When La$_7$Y$_2$BiP$_6$S$_2$ (R$\bar{3}$) is calculated with r2SCAN, the magnetization M is 0.00 μB per atom.

We ran r2SCAN on Li2BaMg4 (I4/mmm) and found that its magnetization M is 0.00 μB per atom.

When Fe2Pd (P4/nmm) is calculated with r2SCAN (remark: the magnetic order is undecided), the magnetization M is 0.00 μB per atom.

When YTiO$_3$ (Cc) is calculated with r2SCAN+U (remark: the magnetic order is undecided), the magnetization M is 0.07 μB per atom. When YTiO3 (Pnma) is measured, the saturation moment per atom is 0.166 μB (single crystal).

When Al4SnGeSb4 (R3m) is calculated with r2SCAN+rVV10, the magnetization M is 0.00 μB per atom.

When Os$_3$P$_3$Te$_2$Se (P2$_1$/c) is calculated with r2SCAN+rVV10, the magnetization M is 0.00 μB per atom.

We ran r2SCAN+U on CaCu$_7$O$_8$ (P4$_2$/m) and found that its magnetization M is 0.06 μB per atom.

We ran PBEsol on V$_2$WC$_3$ (P6$_3$/mmc) and found that its magnetization M is 0.00 μB per atom.